Formula	Space group	Case	Theory	Remark	Result	experiment
Au5IrCr2	I4/mmm	-	DFT (LDA)	-	net moment 1.0 μB/atom	-
BaBe2Sb2	I4/mmm	-	optB88-vdW	-	energy of formation -0.4 eV/atom	-
ZnNi2V	P4/mmm	-	HSE03	-	computed band gap 0.0 eV	-
BaTeSe2	P4mm	(001) plane strained biaxially by +2%	DFT-PBEsol	-	volume 31 Å³/atom	-
ScCd2	P6/mmm	-	PET-MAD-S 1.6 (machine-learned potential)	-	shear modulus (Hill average) 34.07 GPa; Young's modulus (Hill average) 87.16 GPa; elastic constant C11 137.1 GPa; elastic constant C12 49.96 GPa; elastic constant C13 35.05 GPa; elastic constant C33 92.65 GPa	-
AlGaB2As4	Amm2	-	DFT-PBEsol	-	longitudinal speed of sound in a polycrystal 6.134 km/s; transverse speed of sound in a polycrystal 3.640 km/s; elastic Debye temperature 458.5 K	-
orthorhombic CuGeO3	Pmma	-0.5% biaxial strain in the (001) plane	HSE03	not the ground state	computed band gap 3.1 eV	unstrained CuGeO3 (Pmma): optical gap 3.5 eV (roughly, at an unstated temperature, from the absorption edge)
Ag2ZnSiTe4	I-42m	-	DFT-PBEsol	-	lowest optical phonon at the zone centre (negative if imaginary) 34.97 cm⁻¹; mean lattice thermal conductivity at 300 K 1.739 W/(m K); lattice thermal conductivity across the c axis at 300 K 1.888 W/(m K); lattice thermal conductivity along the c axis at 300 K 1.440 W/(m K); mean lattice thermal conductivity at 300 K with a single isotope of each element 1.764 W/(m K)	-
1T-hafnium(IV) sulfide	P-3m1	(0001) plane strained biaxially by +0.75%	r2SCAN+D3(BJ)	-	energy relative to the unstrained cell 1.265 meV/atom; mean in-plane stress, positive in tension 1.318 GPa	-
InAlS2	P-1	-	DFT-PBEsol	-	lowest optical phonon at the zone centre (negative if imaginary) 19.82 cm⁻¹	-
BiCa4TeSBr	I-4m2	-	DFT-PBEsol	-	energy of formation -1.6 eV/atom	-
Hg2OTe	I-42d	-	SevenNet-l3i5 (machine-learned potential)	doubtful: it relaxed to a cell whose proportions differ from the given one's by over 8%	lowest optical phonon at the zone centre (negative if imaginary) 19.42 cm⁻¹	-
AlCuPt2	Pmmm	-	TM	-	density of states within about 0.2 eV of the Fermi level 0.240 states/eV per atom; mean Fermi velocity 8.376 10⁵ m/s	-
NbFePbSrO6	F-43m	-	SCAN	not the ground state	largest spin moment on one atom 4.148 μB	-
LiPtGa	P63/mmc	-	r2SCAN+SOC	-	density of states within about 0.2 eV of the Fermi level 0.311 states/eV per atom	-
cubic perovskite rubidium magnesium trichloride	-	under biaxial strain of +1% in the (110) plane, other dimensions fixed	DFT-r2SCAN	-	static permittivity 9	-
AlGaIn3N5	Cm	at 4 GPa	DFT-HSE06	-	lattice constant a 11.13 Å; lattice constant b 3.325 Å; lattice constant c 8.188 Å; density 6.458 g/cm³; mean distance to the nearest neighbour 1.972 Å; mean distance from the N site to its 4 nearest neighbours 2.049 Å	-
Al4InP3As2	I-4m2	-	DD-RSH-CAM	-	computed band gap 2.0 eV	-
CuCaBa	P4/nmm	-	DFT-r2SCAN	-	phonon-limited resistivity at 300 K 45 μΩ cm	-
InMgRbCl6	P312	-	PET-OMAD-S (machine-learned potential)	-	energy of formation -1.6 eV/atom	-
Na3H2F	P-3m1	-	SevenNet-0 (machine-learned potential)	-	volume 13 Å³/atom	-
Al2InP2As	P3m1	(10-10) plane strained biaxially by +1.5%	GFN1-xTB (tight binding)	-	energy relative to the unstrained cell 3.646 meV/atom; mean in-plane stress, positive in tension 1.684 GPa	-
Pt8IrCo3	C2/m	-	DFT-r2SCAN	-	energy of mixing from IrPt2 and CoPt2 in the Immm structure -22.51 meV/atom; Poisson's ratio (Hill average) 0.317; longitudinal speed of sound in a polycrystal 4.590 km/s; transverse speed of sound in a polycrystal 2.377 km/s; elastic Debye temperature 326.1 K	-
Au3Ti	P4/mmm	-	PET-OMat-S (machine-learned potential)	without LO-TO splitting	top optical phonon 225 cm-1	-
Pd7Ti	I4/mmm	-	DFT-PBEsol	-	density of states within about 0.2 eV of the Fermi level 0.891 states/eV per atom; shear modulus (Hill average) 74.70 GPa; Young's modulus (Hill average) 199.7 GPa; elastic constant C11 257.4 GPa; elastic constant C12 180.8 GPa; elastic constant C13 171.8 GPa	-
ZnIrMg	Amm2	-	DFT-r2SCAN	-	energy of formation -0.4 eV/atom	-
CdSnSeTe	P4mm	-	DFT (LDA)	-	transverse speed of sound in a polycrystal 1.806 km/s; elastic Debye temperature 203.2 K	-
rock-salt zinc telluride	-	-	RPA@r2SCAN	-	energy of formation -0.3 eV/atom	ZnTe (F-43m): formation enthalpy -28.1 kcal/mol, or -0.609 eV/atom (298 K)
MgCdSc8Zr2	I4/mmm	-	vdW-DF2	-	energy of formation 0.0 eV/atom	-
rubidium niobate (RbNbO3)	R3m	-	DFT-HSE06	-	computed band gap 4.0 eV	-
ScRhNiIn	F-43m	-	vdW-DF-cx	-	energy of formation -0.6 eV/atom	-
Cu4As	I4/m	-	DFT-PBEsol	-	volume 12 Å³/atom	-